Simulation summary

| crystal | symmetry | case | measured | functional | result |
|---|---|---|---|---|---|
| GeSi7 | I-42m | - | - | GFN1-xTB (tight binding) | cell volume per atom 22.3 Å³ per atom |
| Mg₅PbS₃Se₃ | Cm, #8 | under an applied pressure of 2 GPa | - | SevenNet-0 (machine-learned potential) | cell volume per atom 25.6 Å³ per atom |
| cubic diamond (carbon) | - | +1% biaxial strain parallel to (001) | - | PBEsol | elastic strain energy 3.897 meV atom⁻¹; average in-plane normal stress (+ tensile, − compressive) 11.30 GPa |
| NiFeB₂ | Imma, #74 | +3% biaxial strain parallel to (001) | - | PBEsol | cell volume per atom 8.1 Å³ per atom |
| Al₃GaN₄ | Pm, #6 | [100] axis strained uniaxially by -2% | - | PET-MAD-S 1.6 (machine-learned potential) | cell volume per atom 10.5 Å³ per atom |
| Tl₃SbTe₃ | R3m, #160 | +4.5% shear, axes [11̄00] and [0001] | - | GLLB-SC | theoretical band gap E_g 1.20 eV |
| InAgCoCe₂ | Pmc2₁, #26 | - | - | PBE | lattice constant a 3.755 angstrom; b 7.717 angstrom; c-axis lattice parameter 7.873 angstrom; density ρ 8.178 g cm⁻³; mean nearest-neighbour (NN) spacing 2.735 angstrom; minimum first-shell coordination distance d_min of Co 2.612 angstrom |
| VTi₂TaO₈ | Pmmm, #47 | lattice fixed to that of TaTi₂NbO₈ | - | BLYP | theoretical band gap E_g 0.00 eV |
| ZnMnTe₂ | Cm, #8 | +1.5% biaxial strain parallel to (010) | - | PBE | lattice constant a 7.634 angstrom; b 4.350 angstrom; c-axis lattice parameter 7.782 angstrom; density ρ 5.106 g cm⁻³; mean nearest-neighbour (NN) spacing 2.692 angstrom; minimum first-shell coordination distance d_min of Zn 2.686 angstrom |
| Zn₂SSe | P3m1, #156 | (0001) biaxial strain, ε_∥ = -4.5%, ε_⊥ = 0 | - | PBEsol | theoretical direct gap E_g,dir 1.542 eV |
| spinel V₃O₄ | - | +1.2% biaxial strain parallel to (001) | - | PBEsol | cell volume per atom 10.6 Å³ per atom |
| Sn₃Si | P3m1, #156 | -3% biaxial strain parallel to (0001) | - | GFN1-xTB (tight binding) | elastic strain energy 13.35 meV atom⁻¹; average in-plane normal stress (+ tensile, − compressive) -2.605 GPa |
| antiperovskite Sc3InN | Pm-3m | - | - | PBEsol | N(E_F) 0.457 states/eV per atom; isotropic shear modulus μ (Hill approximation) 88.97 GPa; isotropic Young's modulus in the Voigt–Reuss–Hill (VRH) scheme 212.2 GPa; elastic tensor component C11 234.3 GPa; elastic tensor component C12 55.45 GPa; elastic tensor component C44 88.66 GPa |
| SnSSe | C2/m | -2% uniaxial strain along [010] | - | PBE+D3(BJ) | maximum first-shell Se–neighbour separation r_max 2.713 angstrom; mean ε_trans 0.573 % |
| h-Al₂Ti | - | -0.75% biaxial strain parallel to (001) | - | EAM (force field) | elastic strain energy 0.473 meV atom⁻¹; average in-plane normal stress (+ tensile, − compressive) -0.549 GPa |
| Ni₈CoFe₃ | Pmmm, #47 | -1.5% biaxial strain parallel to (100) | - | EAM (force field) | elastic strain energy 2.562 meV atom⁻¹; average in-plane normal stress (+ tensile, − compressive) -2.595 GPa |
| rhombohedral indium monoselenide | - | [112̄0] axis strained uniaxially by -1.6% | unstrained InSe (rhombohedral, R3m): smallest direct gap 1.35 eV | PBE+D3(BJ) | theoretical direct gap E_g,dir 0.394 eV |
| VTiC₂ | P4/mmm, #123 | - | - | PBEsol | lattice constant a 2.973 angstrom; c-axis lattice parameter 4.195 angstrom; density ρ 5.500 g cm⁻³; mean nearest-neighbour (NN) spacing 2.097 angstrom |
| Ta3Mo5 | Pmmm | - | - | r2SCAN | near-Fermi-level density of states (DOS, window half-width ≈ 0.2 eV) 0.537 states/eV per atom |
| VTaN₂ | P6̄m2, #187 | - | - | LDA | cell volume per atom 9.4 Å³ per atom |
| TiHfSi₂ | Pmc2₁, #26 | [010] axis strained uniaxially by -1% | - | MACE-MPA-0 (machine-learned potential) | elastic strain energy 1.398 meV atom⁻¹; σ (uniaxial, tension positive) -2.804 GPa |
| rutile tin dioxide | P4₂/mnm, #136 | - | band gap 3.8 eV (rutile, powder, UV-vis-NIR diffuse reflectance) | r2SCAN | theoretical band gap E_g 1.34 eV |
| sulvanite-type copper niobium sulfide | - | [001] axis strained uniaxially by +1% | unstrained Cu3NbS4 (P-43m): volume 20.80 Å³/atom (294 K, diffraction) | r2SCAN | cell volume per atom 20.8 Å³ per atom |
| Co₃Te₄ | Fd3̄m, #227 | +2% biaxial strain parallel to (001) | - | r2SCAN | near-Fermi-level density of states (DOS, window half-width ≈ 0.4 eV) 0.605 states/eV per atom; spin polarization P close to the Fermi level -33.21 %; maximum atom-resolved spin moment 1.497 Bohr magnetons |